First-principles data

crystal	symmetry	system	theory	result	measured
B2PAs	I-42d	uniaxial strain ∥ [110]: -4.5%, transverse dimensions constant	rev-vdW-DF2	calculated min. direct gap 0.894 eV	-
K5H4Cl	Immm	-	DFT (PBEsol)	calculated min. direct gap 3.537 eV	-
InGaAl4P2As4	Cm	biaxial ε_∥ = +2%, (100) plane	HSE06 hybrid DFT	calculated min. direct gap 2.106 eV	-
SiSSe	Ima2	-	B1WC	calculated min. direct gap 3.840 eV	-
Ag3CuCl4	I-42m	biaxial ε_∥ = +2.4%, (100) plane	HSE06 hybrid DFT	calculated min. direct gap 2.137 eV; strain energy 1.304 meV atom⁻¹; average in-plane stress (tensile positive) 0.341 GPa	-
CaPbTe2	R-3m	-	HSE06 hybrid DFT	calculated min. direct gap 2.039 eV	-
HfO2	P42/nmc	-	GLLB-SC	calculated min. direct gap 7.957 eV	HfO2 (monoclinic, P21/c): smallest direct gap = 5.61 eV (powder, 300 K, diffuse reflectance)
Cd2InBiO6	R3	-	PBE0+SOC	calculated min. direct gap 2.168 eV; Voigt–Reuss–Hill shear modulus 61.50 GPa; aggregate Young's modulus Y (VRH) 162.6 GPa; c11 268.0 GPa; c12 139.4 GPa; c13 101.6 GPa	-
Na3TaSe4	I-42m	-	DSH	calculated min. direct gap 4.565 eV	-
PbBi2TiO6	R3	-	HSE06 hybrid DFT	calculated min. direct gap 3.678 eV	-
SrPbO3	R-3	-	DFT (PBEsol)	calculated min. direct gap 1.775 eV	SrPbO3 (Pnma): band gap = 1.76 eV (optical)
Cu2CrS4	I-42m	P = 2 GPa	HSE06 hybrid DFT	calculated min. direct gap 1.433 eV	-
ZrTiS6	Pm	under +1.8% shear between [010] and [001]	DFT-LDA	calculated min. direct gap 0.524 eV	-
CsHF	C2/m	-	LDA+SOC	calculated min. direct gap 5.476 eV	-
ScGa2AlN4	P2/m	fixed ScIn2AlN4 cell	MS2	calculated min. direct gap 1.073 eV	-
Al4BP5	R3m	fixed Al4BAs5 cell	HSE06 hybrid DFT	calculated min. direct gap 1.512 eV	-